defect chalcopyrite CdIn2Te4 (I-4): calculated and measured properties

Band gap. In the lab it is 1.26 eV. Calculations give 0.54 eV with rVV10, 1.92 eV with B3LYP, on the r2SCAN+rVV10 structure, 0.44 eV with vdW-DF2, 2.26 eV with PBE0, on the r2SCAN+rVV10 structure, 1.34 eV with LAK, 1.96 eV with evGW0, on the r2SCAN+rVV10 structure, 0.74 eV with DFT-LDA, 1.66 eV with HSE, 1.79 eV with B3LYP, 1.65 eV with G₀W₀@PBE, on the r2SCAN+rVV10 structure, 1.59 eV with an optimally tuned hybrid with spin-orbit coupling, 1.53 eV with mBJ, 2.15 eV with PBE0 and 1.35 eV with r²SCAN.

Density. Experiment gives 5.9 g/cm³ (defect chalcopyrite) and 5.88 g/cm³ (tetragonal). Calculations give 5.56 g/cm³ with r²SCAN, 5.73 g/cm³ with r2SCAN+rVV10, 6.063 g/cm³ with DFT-LDA, 5.55 g/cm³ with HSE, 6.03 g/cm³ with HSE06+D3, 5.861 g/cm³ with GGA-PBEsol, 5.84 g/cm³ with HSEsol, 5.431 g/cm³ with GGA-PBE and 5.69 g/cm³ with rev-vdW-DF2.

Lattice thermal conductivity at 300 K. Experiment gives 1.2 W/(m K) (thermal conductivity, 300 K). Calculations give 2.66 W/(m K) with Boltzmann equation in r2SCAN+rVV10, 2.911 W/(m K) with PET-MAD-S 1.6 (machine-learned potential), 2.266 W/(m K) with PET-OMat-S (machine-learned potential), 2.7 W/(m K) with r2SCAN+rVV10, 2.778 W/(m K) with r²SCAN and 1.974 W/(m K) with GGA-PBEsol.

Direct gap. In the lab it is 1.25 eV (smallest direct gap, 293 K, unpolarized, optical absorption). Calculations give 0.83 eV with PBEsol+D3, 1.35 eV with r²SCAN, 0.77 eV with WC, 1.79 eV with B3LYP, 1.87 eV with G₀W₀@r2SCAN, 0.75 eV with DFT-LDA, 0.68 eV with vdW-DF3-opt2, 1.87 eV with GW (G₀W₀@r2SCAN), 1.65 eV with HSEsol, 1.67 eV with HSE, 1.37 eV with r2SCAN+D4, 1.95 eV with HISS, on the r2SCAN+rVV10 structure, 1.53 eV with mBJ and 0.85 eV with GGA-PBE.

Volume. Measurements give 34.10 Å³/atom (diffraction). Calculations give 37.24 Å³/atom with GGA-PBE, 32.92 Å³/atom with DFT-LDA, 36.42 Å³/atom with HSE, 36.75 Å³/atom with rVV10, 36.36 Å³/atom with r²SCAN, 34.48 Å³/atom with GGA-PBEsol, 32.38 Å³/atom with PBEsol+D3(BJ), 36.21 Å³/atom with PET-MAD-S 1.6 (machine-learned potential), 39.12 Å³/atom with B3LYP, 34.68 Å³/atom with PBE+D3, 36.3 Å³/atom with PBE0, 40.83 Å³/atom with BLYP, 35.37 Å³/atom with optB86b-vdW and 35.66 Å³/atom with r2SCAN+D4.

Lattice constant a. Measurements give 6.205 Å (thiogallate) and 6.23 Å (thiogallate, x-ray powder diffraction). Calculations give 6.361 Å with r²SCAN, 6.234 Å with GGA-PBEsol, 6.567 Å with RPBE, 6.185 Å with HSE06+D3, 6.305 Å with AM05, 6.57 Å with vdW-DF2, 6.152 Å with DFT-LDA, 6.367 Å with PBE0, 6.53 Å with B3LYP, 6.407 Å with GGA-PBE, 6.259 Å with vdW-DF-cx, 6.317 Å with revTPSS, 6.279 Å with vdW-DF3-opt2 and 6.364 Å with HSE.

Lattice constant c. In the lab it is 12.41 Å (defect chalcopyrite, 298 K) and 12.4 Å (thiogallate). Calculations give 12.7 Å with GGA-PBE, 12.53 Å with optB86b-vdW, 12.28 Å with DFT-LDA, 12.42 Å with GGA-PBEsol, 12.47 Å with r2SCAN+rVV10, 12.58 Å with r²SCAN, 12.79 Å with BEEF-vdW, 12.54 Å with HSE, 12.54 Å with PBE0, 12.52 Å with AM05, 12.63 Å with optB88-vdW, 12.85 Å with LAK, 12.93 Å with RPBE and 12.52 Å with vdW-DF3-opt2.

Electron mass. In the lab it is 0.15 m_e (approximate, nearly independent of composition across the CdIn2Se4-CdIn2Te4 alloys, thermoelectric power). Calculations give 0.095 m_e with GGA-PBE, 0.135 m_e with r²SCAN, 0.125 m_e with rSCAN, 0.14 m_e with r2SCAN+rVV10, 0.077 m_e with DFT-LDA, 0.14 m_e with HSE06 with spin-orbit coupling where it matters, over all directions and 0.084 m_e with GGA-PBEsol.